NaBiS2 (space group R-3m) by HISS → theoretical minimum direct band gap 2.682 eV; vs experiment: NaBiS2 (alloy, Fm-3m): band gap = 1.4 eV (nanostructure, optical absorption)
Mg2CdZnTe4 (space group Pmm2) by PET-OMAD-S (machine-learned potential) → ΔEf -0.60 eV/atom
Rh2MoW (space group I4/mmm, tetragonal) by r2SCAN → atomic volume 14.6 Å3/atom
KInO2 (space group P-3m1) by PBEsol → compression modulus 93 GPa
MgGePN (space group I212121) by r2SCAN → atomic volume 16.1 Å3/atom
Cu2Tl2STe3 (space group C2) by optB88-vdW → ΔEf -0.16 eV/atom
Nb2Ta3CN4 (space group P-6m2, hexagonal) by r2SCAN → DOS within ~0.2 eV of EF 0.283 states/eV per atom
monoclinic SnCu2S3, +1% uniaxial strain along [001], other dimensions held by MACE-MPA-0+D3(BJ) (machine-learned potential) (remark: without LO-TO splitting) → top zone-centre optical mode 345 cm⁻¹
NiIrNa2 (space group R3m, rhombohedral) by HSE06+D3(BJ) → DOS within ~0.2 eV of EF 0.251 states/eV per atom, spin polarization P close to the Fermi level -38.76 %, highest spin moment of any atom 0.993 μB
Cu2RuTi (space group P4/mmm, tetragonal) by LAK → atomic volume 13.5 Å3/atom
AlGaBP3 (space group Imm2, orthorhombic) by r2SCAN → lowest zone-center optical phonon frequency (negative if imaginary) 118.0 cm⁻¹, average κL at 300 K 38.68 W/(m·K), mean κ_lat of the monoisotopic crystal at T = 300 K 40.09 W/(m·K)
BaMgAg2In2 (space group P-3m1) by HSE06 → lowest zone-center optical phonon frequency (negative if imaginary) 45.20 cm⁻¹
Mg3Pd2AuGa3 (space group P-62m) by HSE06 → DOS within ~0.2 eV of EF 0.279 states/eV per atom
YSc3Ag6 (space group Amm2) by AM05 (remark: doubtful: it includes the strain energy of another functional's geometry) → ΔEf -0.27 eV/atom
Al3GaInAs5 (space group R3m, rhombohedral) by r2SCAN → atomic volume 23.9 Å3/atom
BeHg4S3Te2 (space group R3m) by sX-LDA → theoretical bandgap energy 0.00 eV